yttrium orthoniobate (YNbO4) in P2/c, (001) surface plane, 10.5 Å film by DFT-PBEsol → E_vac − E_VBM 7.22 eV
AISe (AgInSe2) in P4/nmm, (100) surface plane, 5.9 Å film by DFT-r2SCAN → workfunction 4.85 eV
Ag3AsO4 in P-43n, Ge substituting for As, 1 in 4 by DFT-PBEsol (remark: doubtful) → average DOS within approximately ±0.4 eV of the Fermi level 0.225 states/eV per atom
Li2AgCl3 in Immm, neutral interstitial fluorine, 30-atom cell by DFT-PBEsol → max. displacement of host atoms 0.714 Å
ordered Mg0.25Cd0.25Zn0.5O in P3m1, neutral interstitial hydrogen, 48-atom cell by DFT-PBE → max. displacement of host atoms 1.126 Å
TiVGe4 in F222, (110) surface, 6.5 Å film by DFT-PBE → workfunction 4.32 eV
ordered MgSn0.5Si0.5N2 in I-4, germanium atom occupying a tin lattice site, 1 in 4 by DFT-PBEsol → ΔE_sub -0.93 eV
B2 CoFe in Pm-3m, (110) surface plane, 11.9 Å film by DFT (LDA) (remark: doubtful: it includes the strain energy of another functional's geometry) → E_surf 3.03 J m⁻²
aluminium arsenide (AlAs), film with its surfaces parallel to the (110) planes, about 14 Å thick, with Sb for the outermost As by DFT-r2SCAN → E_vac − E_VBM 4.99 eV
zinc-blende ZnSe in F-43m, (110) surface, 11.8 Å film by DFT-r2SCAN → CBM depth below vacuum 3.44 eV [measured: electron affinity = 4.12 eV ((110) face, photoemission ionisation energy minus band gap)]
K2PtSi2 in P-3m1, (11-20) surface plane, 11.5 Å film by DFT-PBEsol (remark: doubtful: it includes the strain energy of another functional's geometry) → E_surf 0.20 J m⁻²
RbCuBr3 in Pbcn, (010) surface plane, 6.1 Å film by DFT-PBEsol (remark: not the ground state) → maximum spin magnetic moment on a single atom 0.427 Bohr magnetons
KLaTi2O6 in I-42m, (100) surface plane, 8.2 Å film by DFT-PBEsol → E_vac − E_VBM 6.14 eV
Ru2CuAl in Pmn2_1, (100) surface plane, 6.5 Å film by PW91 → average DOS within approximately ±0.2 eV of the Fermi level 0.846 states/eV per atom
ordered Ta0.5Nb0.5, film with its surfaces parallel to the (100) planes, about 10 Å thick ({100} on the underlying cubic axes), with Hf for the outermost Nb by DFT-PBEsol → workfunction 3.69 eV
potassium chromite (KCrO2) in C2/m, neutral interstitial hydrogen, 32-atom cell, from the pure elements by DFT-r2SCAN → energy of formation 2.27 eV
Ge2N2O in Cmc2_1, (110) surface plane, 4.9 Å film by PBE0@PBE → CBM depth below vacuum 3.80 eV
TiGeO4 in Cmmm, (010) surface, 6.4 Å film by PW91 → E_vac − E_VBM 7.87 eV
MgGe5O6, 2D sheet by DFT-PBEsol (remark: doubtful) → E_vac − E_VBM 5.36 eV
zinc-blende Si0.5Sn0.5, (110) surface plane, 10.7 Å film, hydrogen-capped by RPBE → E_vac − E_VBM 4.42 eV
Cs2AgBiF6 in Fm-3m, neutral interstitial hydrogen, 30-atom cell, from the pure elements by DFT-r2SCAN → energy of formation 2.15 eV
MgAg2SiS4 in I-4, neutral silicon interstitial, 32-atom cell by HSE06@PBE → calculated widest DOS gap near the Fermi level EF 1.812 eV, calculated HOMO-LUMO energy gap ΔEHL 1.812 eV
3R-tungsten(IV) sulfide in R3m, 2D sheet, 2 layers by optB88-vdW → effective mass of electrons 0.34 m_e
lanthanum lutetium oxide (LaLuO3) in Pnma, (100) surface plane, 6.0 Å film by DFT-PBE → average nearest-neighbor distance 2.157 Å, film thickness (nucleus to nucleus) 4.782 Å, shortest interatomic distance 2.071 Å